Calculated properties

Calculations on rhombohedral Sr7Zr(BO3)6 (R-3) with r²SCAN yield a net magnetic moment of 0.00 μB/atom.
With the study of adsorption in HSE06 (starting from r²SCAN's structures), we obtain for the (100) surface plane of orthorhombic Zr5Ge2Sb2 (Cmcm) an adsorption energy of H by HSE06 of -1.12 eV, an adsorption energy of OH by HSE06 of -2.017 eV and an adsorption energy of H less that of OH by HSE06 of 0.89 eV.
Calculations on xenotime-type scandium arsenate with r²SCAN+rVV10 yield a formation energy of -2.53 eV/atom.
With G0W0@r²SCAN, with the vacuum from r²SCAN, we obtain for the (010) surface plane of triclinic Sn2Si2O7 (P-1) an electron affinity by G0W0 at the most stable face of 2.67 eV and an ionisation energy by G0W0 at the most stable face of 7.78 eV.
Calculations on tetragonal Hf2Cu2In (P4_2/mnm) with r²SCAN yield a bulk modulus of 131 GPa.
Calculations on a Cl dopant on a Se site (Cl(Se)) in monoclinic Cd3Se2S (Cc) with the study of a defect (r²SCAN+rVV10, against HSE06's band edges) yield a defect's formation energy in mid-gap, under the growth that favours it of -0.14 eV.
With r²SCAN, we obtain for a dilute Ga impurity in rhombohedral Hf4N3 (R3m) a heat of solution of Ga of 1.38 eV, a heat of solution of Ga at saturation of 2.45 eV and a change of volume by one atom of Ga of 0.5 Å³.
With r²SCAN+rVV10, we obtain for orthorhombic Nd3Sb2Se (Immm) a formation energy of -1.69 eV/atom.
Calculations on orthorhombic Ti3ON (Imm2) with r²SCAN yield a shear modulus of 91 GPa and a Young's modulus of 238 GPa.
Calculations on orthorhombic CdSn2O5 (Cmcm) with HSE yield a net magnetic moment of 0.00 μB/atom.
With r²SCAN, we obtain for the (001) surface plane of orthorhombic AgIn2I3 (Pnma) an ionization energy of 4.77 eV.
Calculations on rhombohedral Zn2ScSbO6 (R3) with HSE yield a theoretical least direct gap of 4.53 eV.
With r²SCAN+rVV10, we obtain for a neutral Ag vacancy in Tl3AgTe2 (P21/c) a change of the net moment by a vacancy of 0.00 μB.
With r²SCAN, we obtain for orthorhombic Ba2ZrO4 (Pbam) an electronic permittivity by r2SCAN of 4.12.
With r²SCAN, we obtain for trigonal Mg2Au3Ga (P-3m1) an elongation of the equilibrium shape of 1, a flatness of the equilibrium shape of 1, a mean surface energy of the equilibrium shape of 0.788 J/m², a formation energy of a 5 nm particle of -0.340 eV per atom and a sphericity of the equilibrium shape of 0.94.
With RPBE, we obtain for the (101) surface plane of B27-titanium monoboride (slab: large) an adsorption energy of CO by RPBE of -2.93 eV.
With RPBE, we obtain for the (0001) surface plane of trigonal KMg3Al8 (P3m1) (remark: on the first side of (0001), nearest to Al and Mg) a barrier to splitting gaseous H2 in RPBE of 0.83 eV, a transition-state energy for splitting H2 in RPBE of 0.83 eV and an energy of H2's fragments side by side in RPBE of 0.14 eV.
With r²SCAN, we obtain for LiSi (I41/a) a density of 1.87 g/cm³, an energy above competing phases of -1 meV/atom, a cohesive energy of 3.33 eV/atom and a states at Fermi level of 0.01 per eV per atom. Measurements on it find a density of 1.852 g/cm³.
With r²SCAN, we obtain for the (131) surface plane of orthorhombic HoTlIn (Cmmm) a surface energy of 0.81 J/m2.
Calculations on orthorhombic GaAl2N3 (Cmc2_1) with r²SCAN+rVV10 yield a net magnetic moment of 0.00 μB/atom.
Calculations on rhombohedral In6WO12 (R-3) (compare: mixture) with RPBE yield a volume in RPBE of 13.13 Å³ per atom and a formation energy in RPBE of -1.497 eV per atom. Experiment gives it a volume of 12.19 Å³/atom (diffraction).
Calculations on triclinic Pb11BeSn4Te16 (P1) with HSEsol (remark: without spin-orbit coupling) yield a theoretical band gap of 0.37 eV.
Calculations on orthorhombic HoGa (Cmcm) with r²SCAN yield a volume of 23.3 Å³/atom.
With HSE, we obtain for ScInS3 (P3m1) a theoretical band gap of 2.38 eV.